formula & symmetry & experiment & method & remark & result \\
\hline
Er2O2Se & P-3m1 & - & HSE & 4f levels left out & calculated minimum direct band gap 3.22 eV; calculated energy gap including spin-orbit interaction 2.97 eV \\
actinium indium nitride (AcInN2) & Pna2_1 & - & HSE & - & calculated minimum direct band gap 1.84 eV; calculated energy gap including spin-orbit interaction 1.59 eV; ρ 7.91 g/cm^3; signed distance to the hull of all other phases (positive above) 55 meV atom⁻¹ \\
K15Ga7Al8O28(NH2)F3 & P1 & - & HSE & - & calculated minimum direct band gap 5.07 eV; calculated energy gap including spin-orbit interaction 5.05 eV; signed distance to the hull of all other phases (positive above) 23 meV atom⁻¹ \\
rubidium platinum iridium selenide (RbPt2IrSe6) & C2/m & - & HSE & - & calculated minimum direct band gap 2.00 eV \\
ThOs2P2 & P3221 & - & HSE & - & calculated minimum direct band gap 0.72 eV; calculated energy gap including spin-orbit interaction 0.61 eV \\
CuNa3Nb2O12Sb2 & P-1 & - & HSE & - & calculated minimum direct band gap 1.34 eV \\
lanthanum indium nitride (LaInN2) & Pna2_1 & - & HSE & - & calculated minimum direct band gap 2.52 eV; calculated energy gap including spin-orbit interaction 2.31 eV; ρ 6.39 g/cm^3; signed distance to the hull of all other phases (positive above) 61 meV atom⁻¹ \\
rubidium aluminum tin arsenide (RbAl3Sn2As6) & I-4m2 & - & HSE & - & calculated minimum direct band gap 0.26 eV \\
Au2S3Si & C222 & - & HSE & - & calculated minimum direct band gap 2.74 eV \\
Al3CsSb2Te2 & P4_2/mmc & - & HSE & - & calculated minimum direct band gap 1.74 eV; calculated energy gap including spin-orbit interaction 1.55 eV \\
CsBaTa2O6F & P4/mmm & - & HSE & - & calculated minimum direct band gap 4.92 eV; calculated energy gap including spin-orbit interaction 4.18 eV; ρ 6.89 g/cm^3; signed distance to the hull of all other phases (positive above) 3 meV atom⁻¹ \\
YCrF6 & R-3 & - & HSE & - & calculated minimum direct band gap 6.04 eV \\
rubidium sodium indium fluoride (RbNaIn2F6) & Pc & - & HSE & - & calculated minimum direct band gap 4.84 eV; calculated energy gap including spin-orbit interaction 4.60 eV \\
calcium palladium selenide (Ca2PdSe) & R-3m & - & r2SCANh & - & calculated minimum direct band gap 0.80 eV; calculated energy gap including spin-orbit interaction 0.79 eV; ρ 4.28 g/cm^3; signed distance to the hull of all other phases (positive above) 160 meV atom⁻¹ \\
GaAl3Te6 & P1 & - & r2SCAN+rVV10 & - & calculated minimum direct band gap 1.57 eV \\
wolframite-type GaTaO4 & P2/c & band gap = 4.61 eV (powder, diffuse reflectance) & HSE & - & calculated minimum direct band gap 5.41 eV; calculated energy gap including spin-orbit interaction 5.20 eV; ρ 8.22 g/cm^3; signed distance to the hull of all other phases (positive above) 9 meV atom⁻¹ \\
BeCuGaSe4Sr & P3_1 & - & HSE & - & calculated minimum direct band gap 2.70 eV \\
BCuS2 & P2_1/c & BCuS2 (I-42d): band gap = 3.61 eV (powder, UV-Vis diffuse reflectance) & HSE & - & calculated minimum direct band gap 1.83 eV \\
SrHf(AsO4)2 & C2/m & - & HSE & - & calculated minimum direct band gap 5.90 eV; calculated energy gap including spin-orbit interaction 5.87 eV \\
O3Te & Fd-3m & O3Te (VF3-type rhombohedral (phase I, beta-O3Te), R-3c): band gap = 3.25 eV (powder) & HSE & - & calculated minimum direct band gap 2.62 eV; calculated energy gap including spin-orbit interaction 2.26 eV \\
ZnBeTe2 & P-4m2 & - & HSE & - & calculated minimum direct band gap 2.79 eV \\
Cl2GeSe & Pna2_1 & - & HSE & - & calculated minimum direct band gap 4.12 eV; calculated energy gap including spin-orbit interaction 4.05 eV; ρ 2.48 g/cm^3; signed distance to the hull of all other phases (positive above) 7 meV atom⁻¹ \\
cubic Li2S & - & - & HSE & - & calculated minimum direct band gap 5.40 eV \\
O6Si2Sn & C2 & - & HSE & - & calculated minimum direct band gap 5.53 eV; calculated energy gap including spin-orbit interaction 5.32 eV \\
Al2Ir2PtSbTa3 & I-4m2 & - & r2SCANh & - & calculated minimum direct band gap 0.88 eV; calculated energy gap including spin-orbit interaction 0.88 eV; ρ 12.86 g/cm^3; signed distance to the hull of all other phases (positive above) 4 meV atom⁻¹ \\
CuLi2O4P & Cmcm & - & HSE & - & calculated minimum direct band gap 4.27 eV; ρ 3.40 g/cm^3; signed distance to the hull of all other phases (positive above) 35 meV atom⁻¹ \\
C4H4O4N4 & Pna2_1 & - & HSE & - & calculated minimum direct band gap 3.38 eV \\
La2Ce4O11 & C2/m & - & HSE & - & calculated minimum direct band gap 3.28 eV \\
B2O3 & C2/c & - & r²SCAN & - & calculated minimum direct band gap 6.60 eV \\
lanthanum gallium oxide (La2Ga4O9) & Pbam & - & r2SCANh & - & calculated minimum direct band gap 4.39 eV; calculated energy gap including spin-orbit interaction 4.37 eV; ρ 5.92 g/cm^3; signed distance to the hull of all other phases (positive above) 95 meV atom⁻¹ \\
chromium titanium oxide (CrTi3O8) & Cmmm & - & HSE & - & calculated minimum direct band gap 1.87 eV; ρ 4.46 g/cm^3; signed distance to the hull of all other phases (positive above) 68 meV atom⁻¹ \\
Zr4GeTa2O14 & C2/c & - & HSE & - & calculated minimum direct band gap 3.54 eV \\